| formula | symmetry | experimental value | functional | result |
|---|---|---|---|---|
| ClSb | #11 | - | r2SCAN+D4 | theoretical density 4.08 g/cm^3; decomposition energy ΔEd (compound minus competing phases) 135 meV per atom; density of states at the Fermi energy 0.01 per eV per atom |
| BeF4Mg | #63 | - | r2SCAN+rVV10 | theoretical density 2.93 g/cm^3; cohesive energy Ec 5.21 eV atom⁻¹ |
| FeS2Tl | #12 | - | r2SCAN+rVV10, averaged at 300 K | average effective mass of holes 1.65 m_e |
| wakefieldite (O4VY) | - | volume = 13.28 Å³/atom (diffraction) | DFT-r2SCAN | average volume per atom 13 A^3/atom |
| BaNa2P2Rb2 | #166 | - | DFT-HSE06 | calculated Eg (direct) 1.52 eV |
| Cs2Te3 | #36 | - | DFT-HSE06 | calculated Eg (direct) 1.27 eV |
| BiLiO2 | #31 | - | DFT-r2SCAN | CBM effective mass 0.35 m_e |
| H2Li3P | #26 | - | r2SCAN+rVV10 | decomposition energy ΔEd (compound minus competing phases) 17 meV per atom |
| GeI4Li2 | #62 | - | DFT-r2SCAN | formation energy from the elements -0.9 eV atom⁻¹ |
| BeO4S | #218 | - | DFT-r2SCAN | high-frequency dielectric constant ε∞ 2.06 |
| Ge3Ru2Y3 | #63 | - | r2SCAN+rVV10 | formation energy from the elements -0.9 eV atom⁻¹ |
| Br2Na5PS4 | #38 | - | DFT-PBEsol | magnetic moment 0.0 μB per atom |